Computed values

Rb2CdSeSO6 (space group R-3m), R-3m order with 0% unlike pairs
functional: PBEsol
density: 4.514 g cm⁻³
average nearest-neighbor distance: 1.945 Å
a: 5.653 Å
unit cell dimension c: 39.11 Å

YSc2GaN4 (space group No. 119)
functional: PBE
density: 5.213 g cm⁻³
average nearest-neighbor distance: 2.248 Å
a: 4.616 Å
unit cell dimension c: 9.106 Å
mean Ga-site bond distance (CN = 6): 2.303 Å

LiPbTiH6 (space group No. 131)
functional: PBE
density: 4.286 g cm⁻³
average nearest-neighbor distance: 1.910 Å
a: 5.345 Å
unit cell dimension c: 7.271 Å

L12 FePd3, +0.8% biaxial strain in the (110) plane
functional: PBEsol
density: 11.02 g cm⁻³
average nearest-neighbor distance: 2.688 Å
minimum distance from Fe to its nearest neighbors: 2.688 Å
longest Fe bond length in the first coordination shell: 2.727 Å
relative change in the (110) interplanar spacing: -0.637 %

BaAl4Si3 (space group No. 123)
functional: PBE
density: 3.160 g cm⁻³
average nearest-neighbor distance: 2.687 Å
a: 4.342 Å
unit cell dimension c: 9.184 Å
mean Al-site bond distance (CN = 11): 3.005 Å

Se (space group No. 12)
functional: r2SCAN
density: 5.715 g cm⁻³
average nearest-neighbor distance: 2.640 Å
a: 6.956 Å
b-axis length: 3.819 Å
unit cell dimension c: 5.188 Å
lattice angle β of the conventional cell: 92.67 °
observed: Se (metallic, P3121): density 4.79 g/cm³ (298 K)

ZnSnCu2O4 (space group No. 107)
functional: rev-vdW-DF2
density: 5.352 g cm⁻³
average nearest-neighbor distance: 1.998 Å
a: 3.860 Å
unit cell dimension c: 15.62 Å
mean Cu-site bond distance (CN = 4): 1.954 Å

TiNbCo4Al2 (space group No. 123)
functional: PBE
density: 6.949 g cm⁻³
average nearest-neighbor distance: 2.554 Å
a: 4.178 Å
unit cell dimension c: 5.893 Å
mean Co-site bond distance (CN = 8): 2.556 Å

Cd2SeTe (space group P3m1)
functional: PBEsol
density: 5.745 g cm⁻³
average nearest-neighbor distance: 2.683 Å
a: 4.448 Å
unit cell dimension c: 7.279 Å
smallest separation between any cadmium atom and another atom: 2.637 Å

Rh3Ge (space group No. 221)
functional: PBE
remark: doubtful
density: 11.07 g cm⁻³

ordered Ta0.5Nb0.5C (space group No. 166)
functional: PBEsol
density: 11.26 g cm⁻³
average nearest-neighbor distance: 2.219 Å
a: 3.142 Å
unit cell dimension c: 15.41 Å
mean Ta-site bond distance (CN = 6): 2.215 Å

zinc-blende GaSb
functional: r2SCAN
remark: doubtful
density: 5.503 g cm⁻³
observed: density 5.6137 g/cm³ (single crystal, 298 K)

A15 Ta3Si (space group No. 223)
functional: PBE
density: 14.08 g cm⁻³
average nearest-neighbor distance: 2.639 Å
a: 5.126 Å
mean Ta-site bond distance (CN = 14): 2.978 Å
observed: Ta3Si (PTi3 type, P42/n): density 14.11 g/cm³

InAlPSb (space group No. 156)
functional: PBE
density: 4.364 g cm⁻³
average nearest-neighbor distance: 2.548 Å
a: 4.283 Å
unit cell dimension c: 21.16 Å
mean Al-site bond distance (CN = 4): 2.537 Å

TiSnS3Se (space group P3m1)
functional: PBE+D3(BJ)
density: 4.629 g cm⁻³
average nearest-neighbor distance: 2.554 Å
a: 3.499 Å
unit cell dimension c: 11.56 Å
mean Sn-site bond distance (CN = 6): 2.653 Å

CoPd3 (space group Pm-3m)
functional: PBE
density: 10.87 g cm⁻³
average nearest-neighbor distance: 2.733 Å
a: 3.866 Å
mean Co-site bond distance (CN = 12): 2.733 Å

Ag2AlGaS4 (space group I-4)
functional: PBE
density: 4.186 g cm⁻³
average nearest-neighbor distance: 2.356 Å
a: 5.757 Å
unit cell dimension c: 10.55 Å
mean S-site bond distance (CN = 4): 2.432 Å

wurtzite ZnSe (space group P63mc)
functional: PBEsol
density: 5.372 g cm⁻³
average nearest-neighbor distance: 2.437 Å
a: 3.973 Å
unit cell dimension c: 6.528 Å
mean Se-site bond distance (CN = 4): 2.438 Å
observed: density 5.266 g/cm³ (wurtzite), a = 4.003, c = 6.54 Å (single crystal)

CdGa2Se4 (space group No. 227)
functional: PBE
density: 5.521 g cm⁻³
average nearest-neighbor distance: 2.640 Å
a: 11.10 Å
mean Ga-site bond distance (CN = 6): 2.639 Å
observed: CdGa2Se4 (defect chalcopyrite, I-4): density 5.32 g/cm³

NbMoN2 (space group No. 25)
functional: PBEsol
density: 8.775 g cm⁻³
average nearest-neighbor distance: 2.188 Å
a: 2.836 Å
b-axis length: 2.890 Å
unit cell dimension c: 5.009 Å
mean Nb-site bond distance (CN = 6): 2.194 Å

B2 TlCl
functional: PBEsol
density: 7.484 g cm⁻³
average nearest-neighbor distance: 3.257 Å
a: 3.761 Å
mean Cl-site bond distance (CN = 8): 3.257 Å
observed: density 7 g/cm³ (cubic, 293 K), a = 3.834 Å (CsCl type, 298 K)

Ga3AlP2N2 (space group No. 156)
functional: PBEsol
density: 4.358 g cm⁻³
average nearest-neighbor distance: 2.083 Å
a: 3.508 Å
unit cell dimension c: 11.66 Å
mean N-site bond distance (CN = 4): 2.059 Å

AlNbO4 (space group No. 115)
functional: PBEsol
density: 5.232 g cm⁻³
average nearest-neighbor distance: 1.901 Å
a: 3.377 Å
unit cell dimension c: 5.118 Å
mean Al-site bond distance (CN = 4): 1.901 Å

ScAsO4 (space group I41/a)
functional: PBEsol
density: 4.942 g cm⁻³
average nearest-neighbor distance: 1.798 Å
a: 4.813 Å
unit cell dimension c: 10.67 Å
mean Sc-site bond distance (CN = 8): 2.219 Å

ZnAl2O4 spinel (space group Fd-3m), -1.6% uniaxial strain along [001]
functional: PBE
density: 4.476 g cm⁻³
average nearest-neighbor distance: 1.925 Å
minimum distance from Zn to its nearest neighbors: 1.972 Å
longest Zn bond length in the first coordination shell: 1.972 Å
average transverse strain: 0.570 %
observed: unstrained ZnAl2O4 (Fd-3m): density 4.58 g/cm³ (293 K)

MnIn2O4 (space group Fd-3m), -1.5% biaxial strain in the (001) plane
functional: PBE
density: 6.179 g cm⁻³
average nearest-neighbor distance: 2.115 Å
minimum distance from In to its nearest neighbors: 2.198 Å
longest In bond length in the first coordination shell: 2.226 Å
relative change in the (001) interplanar spacing: 1.716 %

zinc-blende AlP (space group F-43m)
functional: PBEsol
density: 2.355 g cm⁻³
average nearest-neighbor distance: 2.367 Å
a: 5.467 Å
mean P-site bond distance (CN = 4): 2.367 Å
observed: density 2.38 g/cm³ (298 K), a = 5.45 Å (300 K)

BaCaHf2O6 (space group No. 6)
functional: PBEsol
density: 7.475 g cm⁻³
average nearest-neighbor distance: 2.149 Å
a: 4.144 Å
b-axis length: 5.814 Å
unit cell dimension c: 5.813 Å
lattice angle β of the conventional cell: 90.60 °

full-Heusler Co2CrSi
functional: LDA
density: 7.811 g cm⁻³
average nearest-neighbor distance: 2.391 Å
a: 5.521 Å
mean Cr-site bond distance (CN = 8): 2.391 Å

Cu2GaBS4 (space group I-4)
functional: PBE
density: 4.186 g cm⁻³
average nearest-neighbor distance: 2.087 Å
a: 5.179 Å
unit cell dimension c: 9.935 Å
mean B-site bond distance (CN = 4): 1.953 Å

TiCo (space group Pm-3m), +1.5% biaxial strain in the (001) plane
functional: PBEsol
density: 6.927 g cm⁻³
average nearest-neighbor distance: 2.553 Å
minimum distance from Co to its nearest neighbors: 2.553 Å
longest Co bond length in the first coordination shell: 2.553 Å
relative change in the (001) interplanar spacing: -1.894 %

PtCoSi2 (space group Pmn21)
functional: PBEsol
density: 9.774 g cm⁻³
average nearest-neighbor distance: 2.320 Å
a: 3.421 Å
b-axis length: 5.245 Å
unit cell dimension c: 5.875 Å
mean Co-site bond distance (CN = 10): 2.555 Å